First-principles data

r²SCAN gives NaI [Fm-3m] (at 4 GPa) a melting point of 1521 K. Measurements on NaI (Fm-3m) at ambient pressure find a melting point of 651 °C (thallium-activated). PBE gives orthorhombic NaSn2 [Fmmm] a volume of 29.0 Å³/atom. In the lab, NaSn2 (C2/m) shows a volume of 28.91 Å³/atom (150 K, diffraction). PBE gives hexagonal Ru6PbGe [P-6m2] a mean distance to the nearest neighbour of 2.722 Å, a lattice constant a of 5.617 Å, a lattice constant c of 4.427 Å and a mean distance from the Ru site to its 12 nearest neighbours of 2.775 Å. PET-OMAD-S (machine-learned potential) predicts that a two-dimensional structure of SnBiSbSe4 has a mean in-plane Young's modulus of the sheet of 53.47 N/m. PBEsol gives trigonal LiNbS2 [P3m1] a volume of 15.8 Å³/atom. In experiments on LiNbS2 (P63/mmc), the volume is 15.49 Å³/atom (diffraction). PBE+D3(BJ) predicts that monoclinic SnPtS2Se2 [C2/m] has a density of states within about 0.2 eV of the Fermi level of 0.057 states/eV per atom. PBEsol predicts that orthorhombic Na4Au3 [Cmmm] (biaxially strained by -0.5% in the (001) plane) has a volume of 19.9 Å³/atom. PBEsol gives orthorhombic TiNiGe2 [Pmn2_1] (uniaxial strain ∥ [100]: -1.5%) a density of states within about 0.2 eV of the Fermi level of 0.426 states/eV per atom, an energy relative to the unstrained cell of 1.698 meV/atom and a uniaxial stress, positive in tension of -2.334 GPa. SevenNet-0 (machine-learned potential) gives L12 TaAl3 a lowest optical phonon at the zone centre (negative if imaginary) of 161.6 cm⁻¹. PBEsol predicts that cubic K3MoF6 [Fm-3m] (P = 10 GPa) has a lattice constant a of 8.494 Å, a density of 3.546 g/cm³, a mean distance to the nearest neighbour of 2.216 Å, a shortest distance from F to its first shell of neighbours of 1.983 Å, a longest distance from F to its first shell of neighbours of 1.983 Å and a change in volume of -15.20 %. Experimentally, K3MoF6 ((NH4)3FeF6 type, Fm-3m) at ambient pressure has a = 8.784 Å (single crystal, X-ray diffraction) and a density of 3.23 g/cm³. LDA predicts that tetragonal Al3PAs2 [I-4m2] has a volume of 21.7 Å³/atom. PBEsol predicts that monoclinic Hf2GeSiO8 [C2/m] has an electron effective mass of 0.40 m_e. PBEsol gives tetragonal PbZnS2 [P-4m2] (remark: doubtful: the cell is unstable against strain in DFT) an elastic constant C11 of 70.18 GPa, an elastic constant C12 of 30.63 GPa, an elastic constant C13 of 50.40 GPa, an elastic constant C33 of 88.07 GPa and an elastic constant C44 of -35.99 GPa. LDA gives cubic La2RuAlO6 [Fm-3m] (remark: without LO-TO splitting) a highest zone-center phonon of 842 cm-1. PBEsol+SOC gives Cd [Fm-3m] (remark: doubtful) a mean Fermi velocity of 13.44 10⁵ m/s. r2SCAN+rVV10 predicts that trigonal In2GaAsSb2 [P3m1] (remark: without LO-TO splitting) has a highest zone-center phonon of 216 cm-1. WC predicts that HgZn3S3Se [P3m1] has a hole mass (harmonic mean over directions) of 0.327 m_e. PBE gives In2Al3P2As3 [Cm] (+2.4% uniaxial strain along [001], other dimensions held) an energy relative to the unstrained cell of 5.408 meV/atom and a uniaxial stress, positive in tension of 2.915 GPa. LDA gives Al2Se3 [R3] an electron effective mass of 0.17 m_e. PBEsol predicts that monoclinic TaNb4C5 [C2/m] (same cell size and shape as TaNb4N5) has a density of states within about 0.2 eV of the Fermi level of 0.332 states/eV per atom. PBEsol predicts that monoclinic Mg3Zn5O8 [Cm] (uniaxial strain ∥ [100]: -1.5%) has a hole mass (harmonic mean over directions) of 0.697 m_e, an energy relative to the unstrained cell of 1.034 meV/atom and a uniaxial stress, positive in tension of -1.681 GPa. PBEsol predicts that MoSeO4 [Cmmm] (remark: not the ground state) has a density of states within about 0.2 eV of the Fermi level of 0.479 states/eV per atom, a spin polarisation near the Fermi level of 21.31 % and a largest spin moment on one atom of 0.940 μB. MACE-MPA-0 (machine-learned potential) gives orthorhombic MnFeNi6 [Cmmm] (biaxially strained by -1.5% in the (001) plane) an energy relative to the unstrained cell of 4.864 meV/atom and a mean in-plane stress, positive in tension of -4.775 GPa. WC gives trigonal PbZn5Se3Te3 [P3m1] (remark: doubtful: so small a gap may close between the k-points) a calculated band gap of 0.04 eV.